Computed values

With TM, we obtain for FeIr3 (#123) ((110) biaxial strain, ε = +2.4%) a mean atomic volume of 14.0 Å³ per atom.

Calculations on RuPdAl2 (P4/mmm) with PET-OMAD-S (machine-learned potential) yield a mean atomic volume of 13.4 Å³ per atom.

With rVV10, we obtain for In3GaSe2S2 (R3m) (+3% uniaxial strain along [11-20]) a mean atomic volume of 28.0 Å³ per atom.

With r2SCAN, we obtain for Li2Be2PAs (P-6m2) a mean atomic volume of 14.8 Å³ per atom.

Calculations on In4Al3As2Bi5 (#160) with HSE06 yield a mean atomic volume of 32.7 Å³ per atom.

Calculations on Ta2VNi (P4/mmm) with vdW-DF3-opt1 yield a mean atomic volume of 14.7 Å³ per atom.

With r2SCAN+SOC, we obtain for CaZn4Si3 (P4/mmm) a mean atomic volume of 17.4 Å³ per atom.

With r2SCAN, we obtain for Ba2AuCuP2 (P-6m2) a mean atomic volume of 24.7 Å³ per atom.

Calculations on Ba2HfPtO6 (#225) with PBEsol yield a mean atomic volume of 13.4 Å³ per atom.

With SCAN, we obtain for Ca2HgGe (#139) a mean atomic volume of 24.9 Å³ per atom.

Calculations on TaVSi (#74) with MACE-MPA-0 (machine-learned potential) yield a mean atomic volume of 14.6 Å³ per atom.

Calculations on Ba4ZnIn (#123) with r2SCAN yield a mean atomic volume of 46.2 Å³ per atom.

With HSE06, we obtain for HfGeO4 (Cmmm) a mean atomic volume of 10.8 Å³ per atom. Experimentally, HfGeO4 (I41/a) has a volume of 10.34 Å³/atom (diffraction).

With PBEsol, we obtain for Sr2AgCuAs2 (#187) a mean atomic volume of 23.0 Å³ per atom.

With PBEsol, we obtain for Li2MgThTe4 (P2/m) a mean atomic volume of 27.5 Å³ per atom.

Calculations on NiGe2 (#225) with LDA yield a mean atomic volume of 14.7 Å³ per atom.